DFT results

| Formula | Symmetry | System | Theory | Remark | Result | measured |
|---|---|---|---|---|---|---|
| Mg₃V₄(PO₄)₆ | P1̄ | Vac_V×, V-rich | r2SCAN+U | - | energy of formation 7.4 eV | - |
| In₅Bi | R32 | - | PBEsol | - | formation energy 0.0 eV per atom | - |
| (0001) V₄InGaC₂ surface | P6̄m2 | - | the study of adsorption in HSE06+D4 (starting from r2SCAN's structures) | - | oxygen adsorption energy E_ads at the HSE06-D4 level -2.66 eV | - |
| ZrMn6Sn6 | P6/mmm | - | r²SCAN | - | modulus of elasticity in shear 54 GPa; modulus of elasticity in tension 128 GPa | - |
| AgW₂₃N₄₈ | C2 | - | r²SCAN | the magnetic order is undecided | net magnetization 0.0 μB/atom | - |
| (112̄3) hcp Hf surface | - | - | r²SCAN | - | vacuum work function 3.4 eV | Hf (P63/mmc): work function 3.6 eV (thermionic) |
| (102) HoCoC surface | P4₂/mmc | - | r²SCAN | - | vacuum work function 3.6 eV | - |
| CsDy2Ag3Te5 | Cmcm | - | r2SCAN+rVV10 | 4f moments left out | net magnetization 0.0 μB/atom | - |
| Bi₂TeS₂ | R3m | V_S×, S-rich | r²SCAN | - | energy of formation 1.8 eV | - |
| (100) Ti₃SiC surface | Pm3̄m | - | r²SCAN | - | γ_surf 1.5 J/m² | - |
| PtS | P4₂/m | Liᵢ | a hydrogen-like model (on r2SCAN's band mass) | a hydrogen-like estimate | defect donor level below the conduction band edge 0.04 eV; distance of the deepest charge transition level from the closer band edge 0.04 eV | - |
| ScHfSn | P63/mmc | - | r²SCAN | - | bulk modulus B0 95 GPa | - |
| RbLa₂CuSe₄ | Cmcm | - | HSE06 | - | formation energy -1.8 eV per atom | - |
| Bi₁₂NiIn₃O₂₈ | P1 | - | HSE06 | - | calculated E_gap 1.8 eV | - |
| V₂Ni₂₁B₆ | Fm3̄m | no spin | r²SCAN | - | volumetric mass density 8.40 g/cc; cohesive energy 5.24 eV per atom; DOS at EF 0.75 per eV per atom | - |
| Bi₃VO₇ | P1̄ | ion: Cu, by: interstitial, directions: 1 | a search for hops corrected in HSE06 (with a learned potential, which alone relaxed some or all structures) | - | HSE06 migration barrier of interstitial Cu along the lowest-energy path 0.508 eV | - |
| (112) Fe₁₁Co₅ surface | P4/mmm | - | r²SCAN | - | γ_surf 2.9 J/m² | - |
| Mg₃TeSe₂ | Cc | - | G0W0@r2SCAN, before the exciton | - | calculated fundamental gap from G0W0 without electron–hole interaction 4.13 eV | - |
| Zr5TaSi4 | P4/m | (211) surface | r2SCAN+rVV10 | - | γ_surf 2.3 J/m² | - |
| BaMg₃GeN₄ | Cm | - | HSE06 with spin-orbit coupling where it matters, over all directions | - | conduction-band effective mass 0.40 m0 | - |
| Cu2MgIn2S5 | C2221 | (401) surface | r2SCAN+rVV10 | - | γ_surf 0.7 J/m² | - |
| AlSb | - | - | HSEsol | - | formation energy -0.3 eV per atom | formation enthalpy -50.4 kJ/mol, or -0.2612 eV/atom (298 K, tabulated standard enthalpy) |
| GaGeSe | R3̄m | - | HSE06 | - | calculated direct band gap 1.08 eV; volumetric mass density 4.71 g/cc; E_hull (compound itself excluded from the hull) 8 meV atom⁻¹ | - |
| SrZn₂O₃ | Cmc2₁ | - | r²SCAN | - | volumetric mass density 5.21 g/cc; E_hull (compound itself excluded from the hull) 23 meV atom⁻¹; cohesive energy 4.28 eV per atom | - |